First-principles data

Calculations on neutral V_O (site 1 of 4) in monoclinic Mg1 O4 Sn3 [P2₁/m] (32-atom cell, from the pure elements) with SevenNet-0+D3(BJ) (machine-learned potential) yield a formation enthalpy of 3.63 eV.
With PET-MAD-S 1.6 (machine-learned potential), we obtain for neutral Se_Te (site 2 of 8) in a sheet of Bi5 Sb1 Se1 Te8 (30-atom cell, from the pure elements) a formation enthalpy of -0.11 eV.
Calculations on Sb substituting for Te in MgCdTe2 [P-4m2] (1 in 16) with SevenNet-0 (machine-learned potential) yield a substitution energy E_sub of 0.98 eV.
With PBEsol, we obtain for neutral V_Sn in orthorhombic Ge1 Hf1 O8 Sn2 [Immm] (24-atom cell) a theoretical width of the largest electronic gap close to E_F of 1.111 eV and a theoretical occupied-unoccupied gap of 0.000 eV.
Calculations on P_C (next to 6 Hf) in rhombohedral C3 Hf2 N1 Ti2 [R3̄m] (8.33% P) with PBEsol yield a DOS near E_F (about ±0.4 eV) of 0.256 states/eV per atom.
With HSE06@PBE, we obtain for the trirutile-type magnesium tantalate (001) surface (18.4 Å film) a theoretical direct band gap of 4.713 eV. In experiments on MgTa2O6 (P42/mnm), the optical gap is 4.28 eV (at an unstated temperature, from the absorption edge in transmission, on a single crystal).
Calculations on the orthorhombic Ge1 Na2 O4 Zn1 (010) surface [C222₁] (7.7 Å film) with PBEsol+D3 yield a CBM depth below vacuum of 2.51 eV.
Calculations on rock-salt strontium oxide [Fm3̄m] with r2SCAN yield a cell length a of 5.169 Å. Experimentally, it has a = 5.16 Å (rocksalt, 298 K).
Calculations on a (100)-oriented film of La1 Sc1 Te1 (about 9 Å thick (on the ordered crystal's own axes)) with PBE yield a cell length a of 4.434 Å, a unit cell dimension b of 8.584 Å, a ⟨d_NN⟩ of 3.131 Å and a separation of the outermost nuclei along the surface normal of 6.812 Å.
Calculations on a (112̄0)-oriented film of ordered In₀.₅Ga₀.₅N (about 8 Å thick (on the ordered crystal's own axes)) with PW91 yield a VBM depth below vacuum of 5.40 eV.
Calculations on the B2 TiZn (110) surface [Pm3̄m] (8.8 Å film) with PBEsol yield a work function φ of 4.63 eV.
Calculations on the orthorhombic Si2 Ta1 Ti1 (100) surface [Immm] (5.4 Å film) with PBEsol (remark: doubtful) yield a DOS near E_F (about ±0.2 eV) of 0.834 states/eV per atom.
Calculations on an atomically thin sheet of monoclinic ordered WS₁.₅Se₀.₅ [P2/m] (2 layers) with PBE+D3(BJ) yield a direction-averaged hole mass m_h (harmonic mean) of 1.121 m₀.
With HSE06@PBE, we obtain for an atomically thin sheet of monoclinic Pt1 Se8 Sn3 [C2/m] (2 layers) a theoretical direct band gap of 1.301 eV.
With PBEsol, we obtain for InGaSeTe [C2] a theoretical direct band gap of 0.381 eV.
Calculations on the tetragonal Cu1 P1 Si1 Zr1 (100) surface [P4/nmm] (7.1 Å film) with PBEsol yield a DOS near E_F (about ±0.2 eV) of 0.483 states/eV per atom.